DFT results

formula	space group	case	method	remark	result	lab value
argutite (germanium(IV) oxide)	-	uniaxial strain ∥ [001]: +2%	SG4	-	volume 9.5 Å³ per atom	unstrained GeO2 (P42/mnm): volume = 9.21 Å³/atom (diffraction)
CdI2-type hafnium(IV) sulfide	-	under biaxial strain of +1.5% in the (0001) plane	rev-vdW-DF2	-	lowest optical phonon at the zone centre (negative if imaginary) 144.1 cm⁻¹; mean lattice thermal conductivity at 300 K 10.54 W/(m K); lattice thermal conductivity across the c axis at 300 K 14.52 W/(m K); lattice thermal conductivity along the c axis at 300 K 2.588 W/(m K); mean lattice thermal conductivity at 300 K with a single isotope of each element 10.60 W/(m K)	-
ordered YAgSe<sub>1.5</sub>S<sub>0.5</sub>	No. 8	at a pressure of 8 GPa	mBEEF	-	volume 22.4 Å³ per atom	-
TiIrAg<sub>2</sub> intermetallic	No. 123	-	DFT (PBEsol)	-	net moment 0.16 μB per atom	-
Zn3Sn	R-3m	-	r2SCAN meta-GGA	-	volume 18.4 Å³ per atom	-
francium rubidium telluride (FrRb<sub>3</sub>Te<sub>2</sub>)	No. 115	-	HSE06 hybrid DFT	-	theoretical band gap 2.34 eV	-
lanthanum platinum phosphide (LaPt<sub>5</sub>P)	No. 123	-	optB88-vdW	-	density of states within about 0.2 eV of the Fermi level 0.380 states/eV per atom	-
iron gold antimonide (FeAu<sub>2</sub>Sb)	No. 139	-	SevenNet-l3i5 (machine-learned potential)	not the ground state; doubtful: it relaxed to a cell whose proportions differ from the given one's by over 8%	volume 18.1 Å³ per atom	-
In2GaSb3	P3m1	-	MACE-MPA-0 (machine-learned potential)	-	bulk modulus 43 GPa	-
cobalt titanium silicide (Co<sub>2</sub>TiSi<sub>2</sub>)	No. 139	-	r2SCAN meta-GGA	-	lowest optical phonon at the zone centre (negative if imaginary) 171.7 cm⁻¹	-
Sr2IrCu	R3m	-	DFT (PBEsol)	without LO-TO splitting	top optical phonon 230 cm⁻¹	-
Nb<sub>2</sub>MoRu<sub>9</sub> intermetallic	No. 164	-	HSE06 hybrid DFT	-	volume 14.1 Å³ per atom	-